{"compound": "SrAgCu₂Sb₂", "space_group": "P-3m1, No. 164", "system": "(10-10) slab, 15.2 Å film", "method": "WC", "work function [eV]": 4.23}
{"compound": "Fe2CoB2", "space_group": "P4/mbm", "system": "(101) surface, 3.8 Å film", "method": "BEEF-vdW", "work function [eV]": 4.83}
{"compound": "Hf₄SiP", "space_group": "P4/mcc, No. 124", "system": "(1 0 1) slab, 6.0 Å film", "method": "r2SCAN+SOC", "work function [eV]": 3.36}
{"compound": "HfTiAg₂", "space_group": "P4mm, No. 99", "system": "(1 1 0) slab, 7.1 Å film", "method": "rev-vdW-DF2", "work function [eV]": 4.37}
{"compound": "SrTl₃", "space_group": "Pm-3m, No. 221", "system": "(1 1 1) slab, 8.4 Å film", "method": "vdW-DF3-opt1", "work function [eV]": 3.45}
{"compound": "Ti3Al7", "space_group": "C2/m", "system": "(110) surface, 3.7 Å film", "method": "SCAN+rVV10", "work function [eV]": 4.28}
{"compound": "1T'-molybdenum(IV) telluride", "system": "two-dimensional (2D) nanosheet, 2 layers", "observed": "MoTe2 (1T' (monoclinic), P21/m): work function 4.5 eV (film, UPS)", "method": "mTASK", "work function [eV]": 4.32}
{"compound": "Ca₂Pd₂In₃", "system": "thin (110)-oriented layer, about 8 Å thick (on the ordered crystal's own axes), with Sr for the outermost Ca", "method": "HSE", "work function [eV]": 2.69}